DFT results

When AuAg (I4$_{1}$/amd) (initial structure Fddd) is calculated with EAM (force field), the V/N is 17 Å^3/atom. We ran LDA+U on ordered K$_{0.5}$Rb$_{0.5}$UO$_{3}$ (Fm$\bar{3}$m) (+2% uniaxial strain parallel to [111]) and found that its V/N is 16 Å^3/atom. When Sc$_{2}$Se (P6$_{3}$mc) is calculated with PBEsol, the V/N is 22 Å^3/atom. When InGa$_{3}$B$_{3}$As$_{7}$ (R3m) is calculated with PET-MAD-S 1.6 (machine-learned potential), the V/N is 19 Å^3/atom. We ran PBEsol on InLaS$_{2}$ (R$\bar{3}$m) and found that its V/N is 27 Å^3/atom. We ran r²SCAN on CaY$_{2}$Au$_{2}$AgIn$_{3}$ (Ima2) and found that its V/N is 23 Å^3/atom. We ran PBEsol on InBi (P4/nmm) (-1% uniaxial strain parallel to [110]) (remark: doubtful: it relaxed to a cell whose proportions differ from the given one's by over 8%) and found that its V/N is 29 Å^3/atom. Experiment gives unstrained InBi (P4/nmm) a volume of 29.88 Å³/atom (diffraction). When MgGa$_{2}$SnN$_{4}$ (Pmm2) is calculated with r²SCAN0, the V/N is 12 Å^3/atom. When InGa5AsSb5 (P3m1) (-1.2% uniaxial strain along [0001]) is calculated with PBEsol, the V/N is 28 Å^3/atom. When Al$_{6}$C$_{3}$N$_{2}$ (R$\bar{3}$m) (at a pressure of 6 GPa) is calculated with SCAN+rVV10, the V/N is 11 Å^3/atom. As measured, Al6C3N2 (R-3m) at ambient pressure has a volume of 11.08 Å³/atom (diffraction). When MnFeCo$_{2}$Ni (Fmm2) ((001) biaxial strain, ε = -2.4%) is calculated with PBEsol, the V/N is 10 Å^3/atom. When ordered Li$_{0.5}$Na$_{0.5}$AlSe$_{2}$ (I$\bar{4}$2m) is calculated with HSE06, the V/N is 25 Å^3/atom. We ran PBEsol on BaCaV2O7 (C2) and found that its V/N is 16 Å^3/atom. When Sr3Sc2TiO9 (P-3m1) is calculated with SevenNet-0 (machine-learned potential), the V/N is 13 Å^3/atom. When Zr3Ta5N6 (C2/m) is calculated with PBEsol, the V/N is 12 Å^3/atom. We ran HSE12s on Mn$_{5}$CoSi$_{6}$ (Immm) (remark: not the ground state; doubtful) and found that its V/N is 17 Å^3/atom. We ran optB88-vdW on TiSnTaS$_{6}$ (P3m1) and found that its V/N is 21 Å^3/atom. When Ruddlesden-Popper Ba$_{2}$SnO$_{4}$ (I4/mmm) (-1% uniaxial strain parallel to [110]) is calculated with r²SCAN, the V/N is 16 Å^3/atom. As measured, unstrained Ba2SnO4 (I4/mmm) has a volume of 16.17 Å³/atom (diffraction). When Na$_{5}$H$_{4}$F (R$\bar{3}$m) is calculated with vdW-DF, the V/N is 14 Å^3/atom. When FeGaO4 (P21/c) is calculated with MACE-MPA-0 (machine-learned potential) (remark: not the ground state), the V/N is 10 Å^3/atom. We ran r²SCAN on LaYFe2CGe2 (Cm) (-0.5% uniaxial strain along [100]) and found that its V/N is 17 Å^3/atom. When Sn$_{2}$Zn$_{3}$Te$_{2}$O$_{3}$ (P1) is calculated with PBEsol, the V/N is 20 Å^3/atom. We ran PET-OMAD-S (machine-learned potential) on ordered Sn$_{0.5}$Ge$_{0.5}$InP$_{2}$ (Fmm2) ((001) biaxial strain, ε = +3%) and found that its V/N is 24 Å^3/atom. When InBiSe$_{2}$ (Pm) is calculated with r²SCAN, the V/N is 28 Å^3/atom. We ran r²SCAN+rVV10 on MgPd$_{5}$Cd$_{2}$ (I4/mmm) and found that its V/N is 16 Å^3/atom. When SnO$_{2}$ (R$\bar{3}$m) is calculated with r²SCAN+D3(BJ), the V/N is 13 Å^3/atom. Measurements on SnO2 (P42/mnm) find a volume of 11.97 Å³/atom (diffraction). We ran PET-OMAD-S (machine-learned potential) on Sr$_{2}$Ca$_{2}$Bi$_{2}$Se (I4/mmm) and found that its V/N is 35 Å^3/atom. We ran GFN1-xTB (tight binding) on CuPt-ordered GaP$_{0.5}$As$_{0.5}$ (R3m) (at a pressure of 2 GPa) and found that its V/N is 22 Å^3/atom. When Li4UO5 (I4/m) (+2.25% biaxial strain in the (001) plane) is calculated with PBEsol, the V/N is 10 Å^3/atom. We ran PBEsol on BaGe7P12 (R-3) and found that its V/N is 21 Å^3/atom. When Na$_{2}$Hg$_{2}$CaBi$_{2}$ (R$\bar{3}$m) ((0001) biaxial strain, ε = +2%) is calculated with HSE06, the V/N is 31 Å^3/atom. When ordered Ge$_{0.75}$Si$_{0.25}$ (P2$_{1}$/m) ((001) biaxial strain, ε = +2%) is calculated with Tersoff (force field), the V/N is 23 Å^3/atom.